formula, space group, system, theory, remark, computed smallest direct gap [eV], experimental value
LaLu2O6Y, "P4/mmm, No. 123", -, WC, -, 1.151, -
Ga3O6Sc, "R3, No. 146", on the lattice of AlGa3O6, DFT (PBE), -, 4.011, -
Ruddlesden-Popper Sr2HfO4, I4/mmm, -, optB88-vdW, -, 4.047, -
SrGeO3, R32, at 20 GPa, HSE06@PBE, -, 3.843, "SrGeO3 (cubic perovskite, Pm-3m) at ambient pressure: smallest direct gap = 3.5 eV"
sinoite (disilicon dinitride oxide), -, +2% biaxial strain in the (001) plane, DFT (PBEsol), -, 4.660, -
ordered Hf0.5Zr0.5S2, "P-3m1, No. 164", "+4.5% biaxial strain in the (0001) plane, other dimensions held", DFT-LDA, -, 1.137, -
ordered AlP0.5As0.25Sb0.25, "Pmm2, No. 25", -, PBE+D3, -, 0.740, -
Ba2F6Mg, "P-3m1, No. 164", -, r2SCANh, -, 7.175, -
CCa4I4, "I4/mmm, No. 139", -, r2SCAN+rVV10, -, 0.359, -
ordered Rb0.5K0.5MgF3, "Fm-3m, No. 225", -, DFT (PBEsol), -, 7.106, -
Lu2Sn2O7, Fd-3m, -, PBE0, -, 5.091, -
wurtzite Si0.5Ge0.5, -, -3.6% uniaxial strain along [0001], r2SCAN meta-GGA, -, 0.410, -
CdPbS2, "I4/mcm, No. 140", on the lattice of PbHgS2, r2SCAN+rVV10, -, 0.471, -
ordered Sn0.5GeSi1.5N4, "Pm, No. 6", +2.4% biaxial strain in the (001) plane, PBE0@PBE, -, 4.553, -
tetragonal perovskite lead titanate, -, -0.8% uniaxial strain along [001], PBE0, -, 4.631, -
cotunnite-type magnesium hydride, -, -, DFT-LDA, -, 3.200, -
WMo3S8, Pmm2, -, GW (G0W0 from PBE), -, 1.810, -
AlAs2In2Sb, "Imm2, No. 44", -, DFT (PBEsol), doubtful: the gap is so narrow that the bands may be crossed or inverted, 0.136, -
BiCd2O6Ta, "R-3, No. 148", -1% biaxial strain in the (0001) plane, HSE06@PBE, -, 3.200, -
HgMg2S3, "P6_3mc, No. 186", -, HSE06@PBE, -, 2.028, -
lanthanum scandate, "R-3c, No. 167", -, GW (G0W0 from PBE), -, 6.155, LaScO3 (Pnma): band gap = 6.0 eV (onset of optical conductivity)
ordered AlP0.25As0.75, "Pmm2, No. 25", "-2.4% biaxial strain in the (001) plane, other dimensions held", r2SCANh, -, 2.209, -
hexagonal Na3P, P63/mmc, -, HSEsol, -, 1.073, -
gamma-dicalcium silicate, -, -, DFT-LDA, -, 4.252, -